Simulation summary

Hg2MgSeTe2 [#156] | LDA | cell volume per atom 31 A^3/atom
ZnRu2Nb [#225], external pressure of 10 GPa | PBEsol | cell volume per atom 14 A^3/atom
MgCs2Cl4 [#139] | r2SCAN | cell volume per atom 32 A^3/atom [lab value: MgCs2Cl4 (Pnma): volume = 34.72 Å³/atom (diffraction)]
SrPbBr3Cl [Pmm2] | r²SCAN+rVV10 | cell volume per atom 32 A^3/atom
InBSb2 [P-4m2], +1% uniaxial strain along [100] | r²SCAN+D4 | cell volume per atom 26 A^3/atom
antimonselite (Sb2Se3), uniaxially strained by -2% along [001] | r²SCAN+D3(BJ) | cell volume per atom 28 A^3/atom [lab value: unstrained Sb2Se3 (Pnma): volume = 26.92 Å³/atom (diffraction)]
LuPd2Sn [Fm-3m] | LDA | cell volume per atom 18 A^3/atom [lab value: volume = 18.34 Å³/atom (diffraction)]
Mg2Cs2PAs [#99] | r2SCAN | cell volume per atom 30 A^3/atom
ZnPb3Se4 [#123] | HSE06 | cell volume per atom 27 A^3/atom
PdSe2 [P21/c], at 2 GPa | PET-OMat-S (machine-learned potential) | cell volume per atom 21 A^3/atom [lab value: PdSe2 (Pbca) at ambient pressure: volume = 21.20 Å³/atom (diffraction)]
Ga3AlPSb3 [Cm], -1% biaxial strain in the (010) plane | r²SCAN+D4 | cell volume per atom 26 A^3/atom
ZrTi [P-3m1], 2 + 2 superlattice | EAM (force field) | cell volume per atom 21 A^3/atom